## WMo2Si6 (C222), -1.5% uniaxial strain along [010]
GGA-PBEsol results
remark: without LO-TO splitting
top optical phonon: 424 cm-1

## SnTe2 (P63mc)
PBE+D3(BJ) results
volume: 30 Å³/atom

## AuCuIn8 (C222), -4.5% biaxial strain in the (001) plane
GGA-PBEsol results
mean in-plane stress, positive in tension: -3.171 GPa

## MnP-type NiSi (Pnma)
GGA-PBEsol results
density: 6.095 g/cm³
mean distance to the nearest neighbour: 2.266 Å
lattice constant a: 5.133 Å
lattice constant b: 3.327 Å
lattice constant c: 5.538 Å
mean distance from the Si site to its 6 nearest neighbours: 2.332 Å
lab value: density 5.92 g/cm³, a = 5.182, b = 3.334, c = 5.619 Å (powder X-ray diffraction, on the paper's own axes)

## indium aluminum phosphide InAlP2 (P-4m2), +0.8% uniaxial strain parallel to [001]
HSE06@PBE results
theoretical smallest direct gap: 2.513 eV
lab value: Al0.5In0.5P (alloy, F-43m): smallest direct gap 2.61 eV (film, 6e+17 carriers per cm³, p-type cladding layer in laser structure, photoreflectance)

## YHfCoNi intermetallic (Pmc21)
GGA-PBE results
longest distance from Ni to its first shell of neighbours: 2.801 Å

## SnGe3Si2N8 (Pm), +1% biaxial strain in the (001) plane
GGA-PBEsol results
theoretical band gap: 2.1 eV

## WSeS (Cm), +2% biaxial strain in the (001) plane
GFN1-xTB (tight binding) results
energy relative to the unstrained cell: 9.472 meV/atom
mean in-plane stress, positive in tension: 4.128 GPa

## BN (F-43m), P = 1.5 GPa
GW (G0W0@PBE) results
theoretical band gap: 6.1 eV
lab value: BN (zincblende, F-43m) at ambient pressure: band gap 6.4 eV (300 K, indirect)

## ZrTaSiGe (Pmm2)
PET-OMat-S (machine-learned potential) results
remark: without LO-TO splitting
top optical phonon: 345 cm-1

## Cs2Ge2Cl3Br3 (P-4m2), P = 0.5 GPa
GGA-PBE results
theoretical smallest direct gap: 0.790 eV

## lead mercury sulfide PbHg4S5 (Imm2), (100) biaxial strain, ε = +2%
PET-OMat-S (machine-learned potential) results
volume: 29 Å³/atom